GGA-PBEsol run on beta-Si3N4 (space group P6_3/m), O_N defect (site 1 of 2), 1 in 24 finished: lattice parameter a = 7.590 angstrom, lattice parameter c = 2.950 angstrom, average bond length at the dopant site (3 nearest neighbors) = 1.802 angstrom, relative change in volume per atom = 0.361 %
GGA-PBE run on PdTe2 (space group Pa-3), (001) surface, 6.7 Å film finished: ionization potential (IP) = 4.87 eV
GGA-PBE run on Ti5HfN6 (space group C2/m), (100) surface, 6.5 Å film finished: specific surface energy = 1.47 J/m^2
GGA-PBE run on scheelite-type CaSeO4, (001) surface, 5.8 Å film finished: specific surface energy = 0.34 J/m^2
GGA-PBEsol run on Pb3SSe2 (space group Immm), (100) surface, 6.4 Å film finished: ⟨dNN⟩ = 2.903 angstrom, slab thickness between the outermost nuclei = 4.152 angstrom, smallest interatomic separation = 2.833 angstrom
rVV10 run on MnFeNi (space group P3m1) finished: near-Fermi-level density of states (DOS, window half-width ≈ 0.4 eV) = 1.383 states/eV per atom
HSE06@PBE run on GaInN2, slab cut parallel to the (11-20) plane, about 8 Å thick (on the ordered crystal's own axes) finished: ionization potential (IP) = 6.07 eV
optB88-vdW run on PtF4 (space group Fdd2), (010) surface, 9.6 Å film finished: specific surface energy = 1.24 J/m^2
PW91 run on WN (space group P6_3mc), (10-10) surface, 5.0 Å film finished: E_vac − EF = 4.94 eV [experimental value: WN (phase not stated): work function 5 eV]
PET-MAD-S 1.6 (machine-learned potential) run on In2ScLa3 (space group P-3m1) finished: cell volume per atom = 30.0 Å^3/atom
GGA-PBE run on hcp Cd (space group P63/mmc) finished: cell volume per atom = 22.4 Å^3/atom [experimental value: volume 21.59 Å³/atom (diffraction)]
DFT-LDA run on Ga2In2S3Se (space group P3m1), neutral S_i defect, 32-atom cell, from the pure elements (remark: doubtful: it includes the strain energy of another functional's geometry) finished: formation enthalpy = 1.02 eV
GGA-PBEsol run on GaScN2 (space group Pmn2_1), (100) surface, 5.0 Å film finished: ⟨dNN⟩ = 1.924 angstrom, slab thickness between the outermost nuclei = 3.467 angstrom, smallest interatomic separation = 1.855 angstrom
GGA-PBE run on InSc2YN4 (space group I-4m2), Ca_Y defect, 1 in 4 (remark: doubtful: it includes the strain energy of another functional's geometry) finished: substitutional energy = 2.49 eV
GGA-PBEsol run on SnGe3 (space group R3m), (11-20) surface, 4.2 Å film, hydrogen-capped finished: calculated band gap = 1.62 eV
GGA-PBEsol run on RbCs, slab cut parallel to the (010) plane, about 13 Å thick (on the ordered crystal's own axes), with Na for the outermost Cs finished: E_vac − EF = 2.32 eV